DFT results

ZnPd2In in Fm-3m; vdW-DF-cx; calculated Eg 0.00 eV
In3TiSn2O6 in C2/m, C2/m ordered phase, 56% dissimilar pairs; MACE-MPA-0 (machine-learned potential); formation energy -1.45 eV atom⁻¹
In2AlP2As in Cm, lattice parameters set to In2GaP2As values; GGA-PBEsol; Debye temperature from elastic wave velocities 316.7 K
ScOCl in Pmmn; vdW-DF-cx; V/N 18.8 Å^3/atom
Nb4Mo8IrRh3 in Cm, (001) plane strained biaxially by +3%; optB88-vdW; density of electronic states g(E) within roughly 0.4 eV on either side of the Fermi level 1.139 states/eV per atom
C in C2/m; vdW-DF2; V/N 6.3 Å^3/atom; vs experiment: C (Fd-3m): volume = 5.67 Å³/atom (313 K, diffraction)
Yb2Sc2O in P4/mmm, under 8 GPa; PBEsol+SOC; density of electronic states g(E) within roughly 0.2 eV on either side of the Fermi level 1.111 states/eV per atom
Lu2Pd3ZnSi4 in P-4m2; HSE06 hybrid DFT; lowest zone-center optical phonon frequency (negative if imaginary) 69.69 cm-1